Crystal, Symmetry, System, Method, Remark, Result, experiment
LiAgAl2Se4 (110) surface, "I-4, no. 82", -, r2SCAN+rVV10, -, surface energy 0.6 J/m², -
Pb4MgSeS4, "I4/m, no. 87", -, r2SCAN+rVV10, -, static permittivity 86, -
Lu3SiSe2, "Immm, no. 71", spin-orbit: if heavy, "the Boltzmann equation for a metal (on r2SCAN's electron-phonon coupling, with PBEsol's spin-orbit correction)", -, "phonon-limited resistivity at 300 K 18.28 μΩ cm; phonon-limited resistivity at 300 K along the best direction in r2SCAN, with any correction for spin-orbit coupling 16.06 μΩ cm; ratio of the highest to the lowest resistivity by direction in r2SCAN, with any correction for spin-orbit coupling 1.24; mean free path of electrons at 300 K in r2SCAN, with any correction for spin-orbit coupling 11.9 nm; Drude lifetime of the electrons at 300 K in r2SCAN, with any correction for spin-orbit coupling 14.7 fs; resistivity at 300 K of a square wire 8 nm wide in r2SCAN, with any correction for spin-orbit coupling 28.5 μΩ cm", -
half-Heusler ZrCoBi, -, -, Boltzmann equation in r2SCAN, -, "share of the lattice thermal conductivity that is tunnelling between modes at 300 K by the Boltzmann equation in r2SCAN 0.48 %; ratio of the best direction's lattice thermal conductivity to the worst's at 300 K by the Boltzmann equation in r2SCAN 1.00; lattice thermal conductivity in its worst direction at 300 K by the Boltzmann equation in r2SCAN 17.20 W/(m K); mean width of the phonons, as a share of their frequency, at 300 K by the Boltzmann equation in r2SCAN 0.50 %; mean lattice thermal conductivity in r2SCAN at 300 K 17.2 W/(m K)", "thermal conductivity 9 W/(m K) (polycrystal, 295 K, less the electrons' part)"
Cu2AuVSe4 (02-21) surface, "P31, no. 144", -, r2SCAN meta-GGA, may be polar, surface energy 0.5 J/m², -
CuAu2Zn3, "P4/mmm, no. 123", -, r2SCAN meta-GGA, -, volume 15 Å³ per atom, -
YOs2Ge2, "I4/mmm, no. 139", -, r2SCAN meta-GGA, -, shear modulus 70 GPa; Young's modulus 183 GPa, -
Ba3Pd2S, "P63/mmc, no. 194", -, r2SCAN meta-GGA, -, energy of formation -1.1 eV per atom, -
Bi12PtIr15Sb5S15, "R3, no. 146", -, "r2SCAN+rVV10 with the gap of HSE06, with independent particles", -, film's extinction coefficient k at 248 nm 2.60; film's refractive index n at 248 nm 2.96, -
molybdenum oxide trifluoride, "Cm, no. 8", -, r2SCAN+U+rVV10, -, density 4.52 g/cm³; energy above competing phases 2 meV/atom, -
Tl5SrTiNbSe8 (100) surface, "P21, no. 4", -, r2SCAN+rVV10, -, surface energy 0.2 J/m², -
LaY3Rh3PtSbTe3 (001) surface, "Amm2, no. 38", -, r2SCAN+rVV10, may be polar, surface energy 1.1 J/m², -
Cu2CdP8, "P1, no. 1", -, HSE06 hybrid DFT, -, calculated band gap 1.2 eV, -
NaNi4Co3O12, "Im-3, no. 204", -, "a learned potential, on a structure that the potential relaxed and DFT didn't", -, "volume by a learned potential, on a structure that it relaxed and DFT didn't 8.95 Å³ per atom; formation energy by a learned potential, on a structure that it relaxed and DFT didn't -1.051 eV per atom; energy above rivals by a learned potential, on a structure that it relaxed and DFT didn't 149 meV per atom", -
K2TaSbO6, "Fm-3m, no. 225", -, r2SCAN meta-GGA, -, bulk modulus 193 GPa, -
chalcopyrite silver indium ditelluride, -, "temperature: 600, bands: hse06, carriers: electrons, doping: 19", strained cells' stresses (r2SCAN+rVV10), -, "longitudinal modulus, as AMSET was given it 63 GPa", -